When GeSi<sub>5</sub> (P3m1) is calculated with PBE0@PBE, the calculated band gap is 1.7 eV.

We ran PBEsol on the (11-20) facet of SrCa<sub>4</sub>S<sub>5</sub> (R-3m) (d<sub>slab</sub> = 6.1 Å) and found that its calculated band gap is 1.4 eV.

When Sr<sub>2</sub>ZrSnO<sub>6</sub> (C2/m) is calculated with PBEsol, the calculated band gap is 4.0 eV.

When NaLiTiCoO<sub>4</sub> (Cm) is calculated with PBEsol, the calculated band gap is 0.0 eV.

In the lab, bulk GeBi2Te4 (R-3m) shows a band gap of 0.2 eV (0 K). When a sheet of GeBi2Te4 (R3m) (1 layer) is calculated with r²SCAN, the calculated band gap is 0.6 eV.

When PbSe0.5Te0.5 (alloy, Fm-3m) is measured, the band gap is 0.3 eV (300 K, optical gap). When Pb<sub>2</sub>SeTe (P4/mmm) is calculated with LDA (remark: doubtful: the gap is so narrow that the bands may be crossed or inverted), the calculated band gap is 0.1 eV.

We ran PBEsol on the (101) facet of SrCo<sub>2</sub>As<sub>2</sub> (I4/mmm) (d<sub>slab</sub> = 3.7 Å) and found that its calculated band gap is 0.0 eV.

We ran HSE06@PBE on In<sub>2</sub>Hf<sub>2</sub>O<sub>7</sub> (C2/m) and found that its calculated band gap is 4.1 eV.

We ran PBE on the (001) facet of tin monocarbide (SnC) (Fm-3m) (d<sub>slab</sub> = 7.1 Å) and found that its calculated band gap is 0.0 eV.

We ran PBE on the (11-20) facet of Hg<sub>5</sub>SSe<sub>2</sub>Te<sub>2</sub> (R3m) (d<sub>slab</sub> = 6.8 Å) and found that its calculated band gap is 0.7 eV.

When beta1-Cu<sub>3</sub>Al is calculated with LDA, the calculated band gap is 0.0 eV.

Experimentally, bulk Cu2O (Pn-3m) has a band gap of 2.2 eV (direct). We ran HSE06 on the (111) surface of Cu2O (Pn-3m) (12.2 Å film) and found that its calculated band gap is 1.8 eV.

When the (100) facet of NaInSeTe (C2/m) (d<sub>slab</sub> = 4.0 Å) is calculated with PBEsol, the calculated band gap is 2.1 eV.

When the (001) facet of CaMgO<sub>4</sub> (P2<sub>1</sub>/c) (d<sub>slab</sub> = 10.3 Å) is calculated with PBEsol, the calculated band gap is 3.1 eV.

In experiments on PbS0.5Se0.5 (alloy, Fm-3m), the band gap is 0.33 eV (300 K). When Pb2SSe (Pmn21) is calculated with r²SCAN, the calculated band gap is 0.5 eV.

We ran PBE on TiW<sub>3</sub>Fe<sub>8</sub> (P3m1) and found that its calculated band gap is 0.0 eV.

We ran PBE0@PBE on Na<sub>6</sub>O<sub>2</sub>BrI (P4/mmm) and found that its calculated band gap is 4.1 eV.

As measured, bulk Bi1 Ge1 Sb1 Te4 (trigonal, R-3m) has a band gap of 0.2 eV. We ran HSEsol on a 2D slab of Bi1 Ge1 Sb1 Te4 (R3m) (1 ML) and found that its calculated band gap is 1.2 eV.

When a (11-20) surface slab of HfNbC<sub>2</sub> (≈8-Å-thick layer, film plane {110} in the underlying cubic frame, outermost Nb exchanged for V) is calculated with PBE, the calculated band gap is 0.0 eV.

We ran r²SCAN on Ti<sub>3</sub>Ag (Imm2) and found that its calculated band gap is 0.0 eV.

As measured, bulk Mn3Ir (L12 (AuCu3 type), Pm-3m) has a band gap of 0 eV (metallic, no gap). When the (0001) surface of Mn3Ir (P63/mmc) (4.0 Å film) is calculated with r²SCAN (remark: doubtful), the calculated band gap is 0.0 eV.

We ran LDA on ZrTiSn<sub>3</sub>Se<sub>10</sub> (Cm) and found that its calculated band gap is 0.0 eV.

When a freestanding sheet of gallium monoselenide (GaSe) is calculated with HSE06@PBE, the calculated band gap is 2.5 eV.

When the (010) facet of MgCd<sub>4</sub>STe<sub>4</sub> (Cm) (d<sub>slab</sub> = 4.6 Å) is calculated with r²SCAN, the calculated band gap is 2.6 eV.

We ran PBE on the (100) facet of Al<sub>5</sub>PAs<sub>4</sub> (Imm2) (d<sub>slab</sub> = 6.0 Å) and found that its calculated band gap is 0.3 eV.

We ran PBE+D3(BJ) on HgZn<sub>7</sub>S<sub>8</sub> (Pm) and found that its calculated band gap is 1.4 eV.

In experiments on bulk RbBr (Fm-3m), the band gap is 7.2 eV. When the (110) facet of CsCl-type rubidium bromide (d<sub>slab</sub> = 8.6 Å) is calculated with PBE0@PBE, the calculated band gap is 5.5 eV.

When ZrNbMo4S12 (Cm) is calculated with PBE+D3(BJ), the calculated band gap is 0.0 eV.

When the (11-20) facet of Ga<sub>3</sub>PAs<sub>2</sub> (P3m1) (d<sub>slab</sub> = 5.9 Å) is calculated with PBE0@PBE, the calculated band gap is 1.5 eV.

In the lab, bulk CaO (NaCl type, Fm-3m) shows a band gap of 7.0 eV (approximate value). When the (110) facet of calcia (CaO) (d<sub>slab</sub> = 10.2 Å) is calculated with r²SCAN, the calculated band gap is 2.7 eV.

Measurements on bulk AlAs (F-43m) find a band gap of 2.16 eV. We ran r²SCAN on the (001) facet of rocksalt aluminium arsenide (Fm-3m) (d<sub>slab</sub> = 13.1 Å) and found that its calculated band gap is 0.0 eV.

When the (11-20) facet of InAl<sub>2</sub>Sb<sub>3</sub> (P3m1) (d<sub>slab</sub> = 6.7 Å) is calculated with PBEsol (remark: doubtful: the gap is so narrow that the bands may be crossed or inverted), the calculated band gap is 0.0 eV.